RPA@r2SCAN run on tetragonal TiW2CrN2 [P4mm] finished: enthalpy of formation = -0.63 eV/atom
LDA run on orthorhombic NaGaSe2 [Ibam] finished: electron effective mass m* = 0.33 m_e
r2SCAN+D3(BJ) run on trigonal Nb2W2S7Se [P3m1] finished: a = 3.260 Å, c-axis length = 24.71 Å, theoretical density = 6.256 g/cc, average nearest-neighbour interatomic distance = 2.447 Å, shortest Se–neighbor distance in the first coordination shell = 2.571 Å, maximum first-shell bond length around selenium = 2.571 Å
MS-B86bl run on Ge2Cd2SeTe3 [P3m1] (remark: doubtful: it includes the strain energy of another functional's geometry) finished: enthalpy of formation = -0.05 eV/atom
PBEsol run on orthorhombic ZnHg4STe4 [Imm2] finished: V/N = 31.1 Å³ per atom
LDA run on CS2 [P42/mnm], at 2 GPa (remark: without LO-TO splitting) finished: highest optical phonon frequency at Γ = 1529 cm⁻¹ [experiment: CS2 (Cmce) at ambient pressure: highest zone-centre phonon = 1530 cm⁻¹ (ATR infrared)]
r2SCAN+SOC run on cubic Y4Ir7Ge6 [Im-3m] finished: density of states N(E) averaged over approximately EF ± 0.4 eV = 0.362 states/eV per atom
MACE-MPA-0 (machine-learned potential) run on rhombohedral CsSmO2 [R-3m] finished: enthalpy of formation = -2.69 eV/atom
optB88-vdW run on LaPdPtGe2 [F222], I-4m2 order finished: density of states N(E) averaged over approximately EF ± 0.4 eV = 0.628 states/eV per atom
LDA run on monoclinic Ti4Ni4GeSi3 [Pm], -0.5% strain applied along the [100] axis finished: density of states N(E) averaged over approximately EF ± 0.4 eV = 0.537 states/eV per atom
SevenNet-l3i5 (machine-learned potential) run on perovskite-type Mn4C [Pm-3m] finished: Hill-averaged shear modulus GH = 69.77 GPa, E_VRH = 165.5 GPa, single-crystal elastic constant C11 = 313.1 GPa, single-crystal elastic constant C12 = -24.67 GPa, single-crystal elastic constant C44 = 34.86 GPa, νH = 0.186
r²SCAN run on tetragonal BaCdSb2 [P4/nmm], at the lattice parameters of BaZnSb2 finished: average nearest-neighbour interatomic distance = 3.115 Å, mean distance d_avg of the 4 nearest atoms from the Cd site = 2.903 Å
r²SCAN run on trigonal MgPtF6 [P-31c] (remark: doubtful) finished: electron effective mass m* = 2.28 m_e
MACE-MPA-0+D3(BJ) (machine-learned potential) run on rhombohedral ZnInPSe [R3m] finished: single-crystal elastic constant C44 = 21.75 GPa, νH = 0.335, polycrystalline longitudinal elastic wave velocity vl = 4.513 km/s, polycrystalline transverse sound velocity = 2.250 km/s, elastic Debye temperature θD = 259.4 K
TPSS run on tetragonal NiPdHg2 [P4/mmm] (remark: doubtful) finished: ⟨vF⟩ = 4.545 10⁵ m/s
rMGGAC run on SrPbPI [Pmm2] finished: calculated Eg (direct) = 1.508 eV
MACE-MPA-0 (machine-learned potential) run on Re3PtS4Te4 [R3m] finished: single-crystal elastic constant C44 = 13.25 GPa, νH = 0.308, polycrystalline longitudinal elastic wave velocity vl = 2.902 km/s, polycrystalline transverse sound velocity = 1.527 km/s, elastic Debye temperature θD = 178.3 K
HSE06+D3 run on B2Br3I3 [Pm], at 2 GPa finished: V/N = 31.0 Å³ per atom
v2-sregTM run on trigonal YZrSbO6 [P-31c] finished: electron effective mass m* = 0.63 m_e
HSE06 run on tetragonal Ta2RuGe2 [P4/mbm] finished: calculated bandgap energy = 0.00 eV
TASK run on monoclinic Ge2TeS3 [C2], +0.5% strain applied along the [010] axis finished: electron effective mass m* = 1.06 m_e
PBEsol run on trigonal BaMnOsO6 [P312], FM configuration finished: a = 5.137 Å, c-axis length = 5.569 Å, theoretical density = 6.243 g/cc, average nearest-neighbour interatomic distance = 1.973 Å
PET-OMAD-S+D3(BJ) (machine-learned potential) run on monoclinic C4HN5 [P2_1/c] finished: enthalpy of formation = 0.31 eV/atom
PBEsol run on Nb3Si5C8 [P3m1], +2.4% uniaxial strain along [1-100] finished: density of states N(E) averaged over approximately EF ± 0.4 eV = 0.343 states/eV per atom, total energy per atom referenced to zero strain = 6.685 meV atom⁻¹, tension-positive uniaxial stress = 7.963 GPa